Compound  Space group  System  experiment  Functional  Remark  Highest zone-center phonon frequency [cm⁻¹]
Sc6O  P-31m, #162  at 1 GPa  -  DFT-PBEsol  without LO-TO splitting  385
Ti3Pt4  I4/mmm  +1.6% uniaxial strain along [100]  -  PET-MAD-S 1.6 (machine-learned potential)  without LO-TO splitting  248
VTiSiC3  P3m1, #156  at 3 GPa  -  DFT-PBEsol  without LO-TO splitting  797
MgSc3Ru2  P4/mmm  -  -  DFT-PBEsol  without LO-TO splitting  309
L12 Ni3Si  -  sheared by +4.5% between the [110] and [001] axes  -  hybrid DFT (HSE06)  without LO-TO splitting  348
CsKH2I4  I422, #97  at 1.5 GPa  -  DFT (r2SCAN)  without LO-TO splitting  827
Hf3TiIr4  Imm2, #44  -1.5% biaxial strain parallel to (100)  -  DFT (r2SCAN)  without LO-TO splitting  240
Pb2SeTe  R-3m, #166  -  -  DFT-PBEsol  without LO-TO splitting  123
SiGe3O8  P-4, #81  +2.4% (001) biaxial strain, out-of-plane dimension fixed  -  DFT (r2SCAN)  without LO-TO splitting  1049
Sn2Pb3Si3  Cmm2, #35  -  -  PET-MAD-S 1.6 (machine-learned potential)  without LO-TO splitting  394
LaZnSi  I-4m2  -  -  MACE-MPA-0 (machine-learned potential)  without LO-TO splitting  388
In2Ga3P3As2  R3m, #160  -  -  MACE-MPA-0 (machine-learned potential)  without LO-TO splitting  349
LaTaO4  I4_1/a, #88  at 1.5 GPa  LaTaO4 (P21/c) at ambient pressure: highest zone-centre phonon = 832 cm⁻¹ (polycrystal, 97.5% dense, infrared reflectivity fit)  DFT (r2SCAN)  without LO-TO splitting  829
V3Fe5  R32  -  -  DFT-PBEsol  doubtful; without LO-TO splitting  302
YInSc2Al2N6  Cm, #8  sheared by +1.5% between the [001] and [010] axes  -  DFT (r2SCAN)  without LO-TO splitting  689
MgIn3O  Pm-3m, #221  lattice parameters set to MgY3O values  -  MACE-MPA-0 (machine-learned potential)  without LO-TO splitting  123